Computed values

## Gd₂BaSi₃O₁₀ (space group P2₁/m)
r²SCAN results
V/N: 13.9 Å^3/atom
observed: volume = 13.84 Å³/atom (diffraction)

## Al₄C₂SeS (space group P3m1)
HSE results
V/N: 17.2 Å^3/atom

## ZnTi₄N₂ (space group Cmcm)
r²SCAN results
V/N: 12.3 Å^3/atom

## Sr₂F₅ (space group C2/m)
HSEsol results
V/N: 16.6 Å^3/atom

## Mg7CoMo16O32 (space group I-42m)
r2SCAN+U results
V/N: 12.1 Å^3/atom

## Ca₁₆ON₈F₇ (space group P1̄)
HSE results
V/N: 15.3 Å^3/atom

## CeMg2Rh3 (space group P-3m1)
r²SCAN results
V/N: 16.8 Å^3/atom

## Sn3O4 (space group P21/c)
r2SCAN+rVV10 results
V/N: 16.1 Å^3/atom

## Sc3AsTe3 (space group I4132)
r²SCAN results
V/N: 26.9 Å^3/atom

## Ga₂Co₁₅Ce₂ (space group R3̄m)
r²SCAN results
V/N: 13.0 Å^3/atom

## PtNaGe (space group Pnma)
r²SCAN results
V/N: 18.2 Å^3/atom

## AgPdMg₂ (space group P4/mmm)
r²SCAN results
V/N: 16.8 Å^3/atom

## Sn₂AlTbO₇ (space group P2₁/c)
r2SCAN+rVV10 results
V/N: 12.9 Å^3/atom

## GaAgP₂S₆ (space group C2)
r2SCAN+D4 results
V/N: 20.6 Å^3/atom

## Zn32CTe24Se8 (space group Cmm2), no spin
r2SCAN+rVV10 results
V/N: 26.5 Å^3/atom

## theta-Fe4Al13 (space group C2/m)
r²SCAN results
V/N: 14.1 Å^3/atom

## Mg15MnSi8O32 (space group R-3m)
r2SCAN0 results
V/N: 9.3 Å^3/atom

## PtBa₂ (space group R3̄m)
r²SCAN results
V/N: 46.0 Å^3/atom

## LiGeBO₄ (space group I4̄)
HSE results
V/N: 10.0 Å^3/atom
observed: volume = 9.99 Å³/atom (diffraction)

## ZnAuCu₄ (space group C2/m)
r²SCAN results
V/N: 12.8 Å^3/atom

## MgSi₁₂O₂₄ (space group P1), no spin
r²SCAN results
V/N: 13.3 Å^3/atom

## AlAg₂BS₄ (space group I4̄)
r2SCAN+rVV10 results
V/N: 18.4 Å^3/atom

## CuScSe2 (space group C2/m)
r2SCAN+rVV10 results
V/N: 20.4 Å^3/atom

## CuPd₆Mn₂ (space group P4₂/mnm)
r²SCAN results
V/N: 14.5 Å^3/atom